## Cu4ScMg in F-43m, #216, uniaxially strained by -1% along [111]
LAK results
density of states within about 0.2 eV of the Fermi level: 0.481 states/eV per atom

## Sr4GeTeI2 in P2/m, #10
HSE06 results
mean electron mass: 0.37 m_e

## D022 Ni3Nb
r²SCAN results
volume: 12.1 Å³/atom
experiment: volume 12.14 Å³/atom (diffraction)

## CaCu2SiS4 in I-42m, +1.6% uniaxial strain along [100]
LDA results
remark: without LO-TO splitting
top optical phonon: 523 cm-1